Simulation summary

We ran DFT (r2SCAN) on the (11-20) V₄AuSiC₂ surface [P-6m2] (4.4 Å thick film) and found that its density of states within about 0.2 eV of the Fermi level is 0.561 states/eV per atom. When a two-dimensional (2D) nanosheet of 1T-NbTe₂ [P-3m1] (N = 4 layers) is calculated with DFT (LDA), the calculated band gap is 0.00 eV. As measured, bulk NbTe2 (C2/m) has a band gap of 0 eV (a metal, no gap). We ran DFT (r2SCAN) on copper substituting for gold (Cu(Au)) in Ni₂AuIn [P4/mmm] (1-in-8 replacement) and found that its lattice constant a is 3.981 Å, its lattice constant c is 3.582 Å, its mean distance from the doped site to its 12 nearest neighbours is 2.669 Å and its change in volume per atom is -1.170 %. When the (100) Ba₂CdSb₂ surface [Cmc2₁] (7.3 Å thick film) is calculated with HSEsol, the calculated smallest direct gap is 0.896 eV. We ran DFT-PBEsol on Sn₂Mg₂S₃Te [P4mm] and found that its volume is 24.4 Å³/atom. We ran DFT-PBEsol on the (110) Ge₂C surface [I4₁/amd] (7.4 Å thick film) and found that its density of states within about 0.2 eV of the Fermi level is 0.427 states/eV per atom. When neutral nitrogen on the carbon site (N(C)) (next to 2 Hf and 4 Ta) in Hf₂Ta₂C₃N [Pmmm] (32-atom cell, μi = μi(pure element)) is calculated with DFT-PBEsol, the formation energy is -0.87 eV. We ran DFT-PBEsol on a neutral F vacancy (site 3 of 3) in CsSc2F7 [Cmmm] (30-atom cell, from the pure elements) and found that its formation energy is 5.82 eV.